First-principles data

Compound & Space group & System & Method & Atomic volume [Å^3/atom] & experimental value \\
\hline
Si$_{4}$GeSn$_{3}$ & P3m1, no. 156 & -0.8% biaxial strain in the (0001) plane & GGA-PBEsol & 25.1 & - \\
Ga$_{4}$Al$_{4}$P$_{5}$As$_{3}$ & Pmm2, no. 25 & at 4 GPa & GGA-PBEsol & 20.3 & - \\
C$_{3}$GeSi$_{10}$ & R3m, no. 160 & - & r²SCAN & 16.0 & - \\
LiTlTiF₆ & P312, trigonal & +1.5% biaxial strain in the (0001) plane & HSE & 16.6 & - \\
RuBi$_{2}$ & Fm$\bar{3}$m, no. 225 & - & r²SCAN & 24.5 & - \\
AuBi & P6$_{3}$/mmc, no. 194 & - & r2SCAN+SOC & 25.8 & - \\
SrF$_{2}$ & P4/nmm, no. 129 & - & r²SCAN & 15.0 & SrF2 (Fm-3m): volume = 16.26 Å³/atom (diffraction) \\
Sr$_{4}$CaZn & P4/mmm, no. 123 & - & optPBE-vdW & 43.3 & - \\